With r2SCAN, we obtain for AlGaIn2O6 in P-6m2 a conduction-band effective mass of 0.27 m_e.

Calculations on In3Li in I4/mmm with r2SCAN yield a formation energy from the elements of -0.19 eV atom⁻¹.

With PBEsol with the coupling to phonons, we obtain for NaSnTe2 in R-3m a γ of 5.85 mJ/(mol K²).

With r2SCAN, we obtain for Li5Sr in P6/mmm a highest Γ-point phonon frequency without LO–TO splitting of 349 cm-1, a frequency of the lowest-lying optical mode of 81 cm-1 and a frequency ω for in-phase motion of strontium and its periodic copies of 70 cm-1.

Calculations on KHBr2 in P4/mbm with r2SCAN+rVV10 yield a mean atomic volume of 27.2 A^3/atom.

Calculations on Ga2SbP3O12 in C2 with r2SCAN yield a formation energy from the elements of -2.19 eV atom⁻¹.

Calculations on K3H in Cmcm with r2SCAN+rVV10 yield a formation energy from the elements of -0.11 eV atom⁻¹.

With a Pourbaix diagram (r2SCAN, with tabulated energies of ions and oxides), we obtain for Rh5NiVHf in P4/mmm (pH: 7) a thermodynamic driving force for aqueous decomposition at pH 7 and a potential of 1.23 V of 3.48 eV atom⁻¹, a fraction of atoms, not counting oxygen and hydrogen, that pass into solution or the gas phase at pH 7 and a potential of 1.23 V of 25 % and a volume ratio of oxygen-containing solid products to the parent phase at pH 7 and 1.23 V of 1.7.

Calculations on Cs2SeF6 in P-3m1 with r2SCAN+rVV10 yield a mean atomic volume of 18.3 A^3/atom.

Calculations on Zr3GeO8 in I-42m with PBEsol yield a maximum thickness-shear electromechanical coupling coefficient k² of 35.9 %, a maximum e31,f of 3.58 C/m2 and a (e31,f²/ε)_max of 45.7 GPa.

With HSE06 with spin-orbit coupling, we obtain for CdSb2Po2I4 in P3m1 a fraction of the CBM spin texture along a single axis (HSE06) of 50 %, a CBM spin splitting (HSE06) of 287 meV, an energy gap Eg from the HSE06 hybrid functional with spin–orbit interaction of 0.10 eV, a HSE06 VB-edge uniaxial spin fraction of 50 %, a HSE06 spin splitting at the valence band maximum of 437 meV and a HSE06 conduction-band-edge Rashba constant of 2.61 eV Å.

Calculations on TaMg4Li3O8 in Cm with GW (G0W0@r2SCAN) yield a theoretical bandgap of 5.96 eV.